Calculated properties

* Pb2HgS2I2 (space group C2/m, no. 12): DFT (LDA) lowest optical phonon at the zone centre (negative if imaginary) 25.50 cm⁻¹
* PdO2F2 (space group P-1, no. 2), (100) biaxial strain, ε = +2.4%: r²SCAN+D3(BJ) hole mass (harmonic mean over directions) 3.176 m_e, energy relative to the unstrained cell 3.998 meV/atom, mean in-plane stress, positive in tension 2.423 GPa
* TiSiO4 (space group I41/a), +3% uniaxial strain along [110]: MACE-MPA-0 (machine-learned potential) volume 9.2 Å³ per atom
* Li4SnSiS6 (space group P1, no. 1): DFT (r2SCAN) median energy of the optical transitions 7.066 eV
* V3Sb (space group Cmcm, no. 63): DFT (r2SCAN) density of states within about 0.2 eV of the Fermi level 0.662 states/eV per atom, shear modulus (Hill average) 48.16 GPa, Young's modulus (Hill average) 130.6 GPa, Poisson's ratio (Hill average) 0.356, longitudinal speed of sound in a polycrystal 5.349 km/s, transverse speed of sound in a polycrystal 2.532 km/s
* V2MoSe2Te4 (space group P3m1, no. 156), cell parameters taken from Nb2MoSe2Te4: r²SCAN+rVV10 mean distance to the nearest neighbour 2.661 Å, mean distance from the V site to its 6 nearest neighbours 2.696 Å
* MnPtNi2 (space group P4/mmm, no. 123), 2.5 GPa: DFT-PBEsol density of states within about 0.2 eV of the Fermi level 1.064 states/eV per atom, mean Fermi velocity 2.747 10⁵ m/s, spin polarisation near the Fermi level 19.27 %, largest spin moment on one atom 3.266 μB
* digallium trisulfide (space group Cm, no. 8): GLLB-SC mean electron mass 0.38 electron masses
* TaNbI6Br2 (space group C2): SG4 (remark: doubtful: the gap is so narrow that the bands may be inverted) mean electron mass 1.51 electron masses
* MgSn3O4 (space group P4mm, no. 99), 0.5 GPa: r²SCAN+D3(BJ) lattice constant a 3.818 Å, lattice constant c 9.308 Å, density 5.440 g/cm³, mean distance to the nearest neighbour 2.120 Å, shortest distance from Sn to its first shell of neighbours 2.192 Å, longest distance from Sn to its first shell of neighbours 2.253 Å
* CsTlCu2Cl4 (space group I222, no. 23): DFT (r2SCAN) lattice constant a 7.507 Å, lattice constant b 8.015 Å, lattice constant c 8.126 Å, density 4.118 g/cm³, mean distance to the nearest neighbour 2.411 Å
* MoSi2-type Au2Al (space group I4/mmm): DFT-PBEsol volume 16.1 Å³ per atom
* BaMnOsO6 (space group P-31c): DFT-PBEsol energy of formation -1.79 eV per atom
* SrAu2O2 (space group I4_1/amd, no. 141): DFT-PBEsol energy of formation -1.12 eV per atom
* Zr6GaP2 (space group P-62m, no. 189): hybrid DFT (HSE06) calculated band gap 0.00 eV
* Cd7HgS7Se (space group R3m), +1% uniaxial strain along [0001]: Stillinger-Weber (force field) volume 25.4 Å³ per atom
* TlNiAlF6 (space group P312, no. 149), (0001) biaxial strain, ε = +1.2%: DFT (r2SCAN) mean electron mass 5.36 electron masses
* Sr2AgSb (space group Fm-3m, no. 225): PET-OMat-S (machine-learned potential) bulk modulus 32 GPa
* chalcopyrite CuGaSe2 (space group I-42d), +1.6% biaxial strain in the (110) plane: hybrid DFT (HSE06) strain normal to the (110) plane -0.966 %
* U4Te3O4 (space group I4/mmm, no. 139): hybrid DFT (HSE06) largest spin moment on one atom 1.934 μB
* Ti3C2Si (space group P63/mmc), +1% biaxial strain in the (10-10) plane: hybrid DFT (HSE06) calculated band gap 0.00 eV [expt.: unstrained Ti3C2Si (P63/mmc): band gap 0 eV (a metal, no gap)]
* BaLa2O2 (space group I4/mmm, no. 139), (110) biaxial strain, ε = +3%: AM05 (remark: doubtful: it relaxed to a cell whose proportions differ from the given one's by over 8%) calculated band gap 0.00 eV
* Mg3LaZr2 (space group P4/mmm, no. 123): hybrid DFT (HSE06) density of states within about 0.2 eV of the Fermi level 0.886 states/eV per atom
* In4AlSb4As (space group R3m): MACE-MPA-0 (machine-learned potential) bulk modulus 44 GPa